Calculated properties

Formula; Space group; Method; Result; experiment
MgNb2O6; C2/m, #12; WC; computed direct band gap 3.915 eV; MgNb2O6 (Pbcn): optical gap = 4.2 eV (single crystal, 15 K, optical absorption edge)
Zr2InN; R3m, #160; GGA-PBEsol; formation energy from the elements -1.20 eV atom⁻¹; -
Mg5HgS2Se2Te2; P1, #1; GGA-PBEsol; formation energy from the elements -0.96 eV atom⁻¹; -
Sr2NiCuSb2; P-6m2, #187; r2SCAN meta-GGA; "phonon-limited basal-plane resistivity at 300 K 17.25 micro-ohm cm; EPC constant λ 0.204; electron mean free path (EMFP) at 300 K 10.26 nm"; -